[PET-OMAD-S (machine-learned potential)] Rb3Sb2Cl9 (space group No. 150): lowest zone-center optical phonon frequency (negative if imaginary) = -29.67 cm-1
[vdW-DF-C09] CsCl-type LiAg (space group Pm-3m): theoretical E_gap = 0.00 eV
[PET-OMAD-S+D3(BJ) (machine-learned potential)] Zn2BaAs2 (space group No. 62): atomic volume = 21.5 A^3/atom [lab value: volume 23.19 Å³/atom (diffraction)]
[r²SCAN] Ge2Si (space group No. 139) (remark: doubtful): density of states within about 0.2 eV of the Fermi energy = 0.390 states/eV per atom
[GGA-PBEsol] Ge2PbC3 (space group No. 156), -0.75% uniaxial strain along [0001]: density of states within about 0.2 eV of the Fermi energy = 0.159 states/eV per atom, strain energy = 0.780 meV per atom, uniaxial stress (tension positive) = -2.031 GPa
[GGA-PBE] Bi2CaO4 (space group No. 74): lowest zone-center optical phonon frequency (negative if imaginary) = -110.6 cm-1, ε_∞ (isotropic average) = 6.089, long-wavelength index of refraction (isotropic average) = 2.467
[LDA] LuLiRb2Cl6 (space group No. 166): conduction-band effective mass = 0.84 mₑ
[HSE06@PBE] Al2LuLaO6 (space group No. 121): theoretical E_gap = 5.62 eV
[GGA-PBE] HgCdSe2 (space group P3m1): G_Hill = 13.69 GPa, VRH Young's modulus = 37.18 GPa, second-order elastic constant C11 = 63.30 GPa, second-order elastic constant C12 = 37.50 GPa, second-order elastic constant C13 = 29.86 GPa, second-order elastic constant C33 = 72.33 GPa
[GGA-PBEsol] ordered Hf0.5Zr0.5W2 (space group No. 216) (remark: doubtful: it includes the strain energy of another functional's geometry): heat of formation = -0.14 eV/atom
[GGA-PBEsol] PbBi2Te4 (space group I-4m2): atomic volume = 35.0 A^3/atom
[PBE+D3(BJ)] ordered Hf0.5Zr0.5S2 (space group No. 10), -2% biaxial strain in the (100) plane: atomic volume = 21.0 A^3/atom